Q: What does HSE give for Sr2MnZnO2Se2 (space group Cm)?
A: The mean atomic volume is 21.2 Å^3/atom.

Q: What does GGA-PBEsol give for WHfTiO6 (space group P1)?
A: The mean atomic volume is 21.1 Å^3/atom.

Q: What does r²SCAN give for Ta3Ni (space group P4/mmm)?
A: The mean atomic volume is 16.2 Å^3/atom.

Task: estimate the HSE result for MgLa2TiO6 (space group P21/c).
Answer: mean atomic volume 12.1 Å^3/atom
As measured, it has a volume of 12.10 Å³/atom (diffraction).

Q: What does r²SCAN give for MgAgGaTe3 (space group Cm)?
A: The mean atomic volume is 31.8 Å^3/atom.

Task: estimate the GGA-PBEsol result for ZrMo2O8 (space group Pmn21) (+1% uniaxial strain along [010]).
Answer: mean atomic volume 18.1 Å^3/atom
In the lab, unstrained ZrMo2O8 (Pmn21) shows a volume of 17.87 Å³/atom (diffraction).

Task: estimate the GGA-PBEsol result for VTa4MoC6 (space group P-3m1).
Answer: mean atomic volume 10.5 Å^3/atom

Q: What does r²SCAN give for PdCu4As (space group F-43m)?
A: The mean atomic volume is 13.2 Å^3/atom.

Q: What does HSE give for Ta3TiRh4 (space group I4/mmm)?
A: The mean atomic volume is 15.3 Å^3/atom.

Q: What does r²SCAN+SOC give for V2CSn (space group R-3m)?
A: The mean atomic volume is 13.7 Å^3/atom.

Task: estimate the DFT-LDA result for Ca2AlC4 (space group I4/mmm).
Answer: mean atomic volume 13.5 Å^3/atom

Task: estimate the PET-OMAD-S (machine-learned potential) result for BaSrCu4O4 (space group I-4m2).
Answer: mean atomic volume 15.3 Å^3/atom

Q: What does r²SCAN give for AgMnCdAlO4 (space group I-4)?
A: The mean atomic volume is 13.6 Å^3/atom.

Q: What does r²SCAN give for SrH4O2Cl2 (space group C2/m)?
A: The mean atomic volume is 17.2 Å^3/atom.
Measurements on SrH4O2Cl2 (C2/c) find a volume of 13.43 Å³/atom (300 K, diffraction).

Task: estimate the GGA-PBEsol result for LaEu3Fe4C4 (space group I4mm).
Answer: mean atomic volume 15.9 Å^3/atom

Q: What does r²SCAN+D3(BJ)+SOC give for Cs2KWF6 (space group Fm-3m)?
A: The mean atomic volume is 19.1 Å^3/atom.

Task: estimate the r²SCAN+rVV10 result for Cd5ZnSSe5 (space group R3) (under biaxial strain of -0.5% in the (0001) plane).
Answer: mean atomic volume 26.6 Å^3/atom

Q: What does GGA-PBEsol give for K2BaCd2O4 (space group C2/m)?
A: The mean atomic volume is 19.5 Å^3/atom.

Q: What does GGA-PBEsol give for GaInAsSb (space group Pmm2)?
A: The mean atomic volume is 28.4 Å^3/atom.

Task: estimate the r²SCAN+D3(BJ)-ATM result for vanadium(IV) sulfide (space group R-3m).
Answer: mean atomic volume 18.0 Å^3/atom

Task: estimate the r²SCAN result for Pt5Au (space group P4/mmm).
Answer: mean atomic volume 15.6 Å^3/atom

Q: What does GGA-PBEsol give for ScB4N5 (space group I-4m2)?
A: The mean atomic volume is 7.1 Å^3/atom.

Task: estimate the vdW-DF2 result for KBrCl2 (space group R-3m) (remark: doubtful: it relaxed to a cell whose proportions differ from the given one's by over 8%).
Answer: mean atomic volume 40.0 Å^3/atom

Q: What does r²SCANh+SOC give for LaAg5F8 (space group I-4m2)?
A: The mean atomic volume is 15.3 Å^3/atom.

Q: What does r²SCAN-L give for BeAgVO4 (space group I-4)?
A: The mean atomic volume is 13.0 Å^3/atom.

Q: What does r²SCAN give for PtZn2Ge (space group P6_3/mmc)?
A: The mean atomic volume is 15.9 Å^3/atom.

Q: What does OFR2 give for Ru4Ni2Al3Ga3 (space group I4/mmm)?
A: The mean atomic volume is 12.8 Å^3/atom.

Task: estimate the PET-OMat-S (machine-learned potential) result for Si2CGe (space group P3m1) (under biaxial strain of +1.6% in the (0001) plane).
Answer: mean atomic volume 15.6 Å^3/atom

Task: estimate the GGA-PBEsol result for K2TaNbO6 (space group R3).
Answer: mean atomic volume 15.0 Å^3/atom

Task: estimate the PET-OMat-S (machine-learned potential) result for BaTiMnAs2O (space group Pmmm).
Answer: mean atomic volume 20.4 Å^3/atom

Q: What does r²SCAN give for Cu4Zn2SiGeSe5S3 (space group P1)?
A: The mean atomic volume is 20.2 Å^3/atom.

Q: What does r²SCAN+rVV10 give for AlGeTe3 (space group P-31m)?
A: The mean atomic volume is 29.9 Å^3/atom.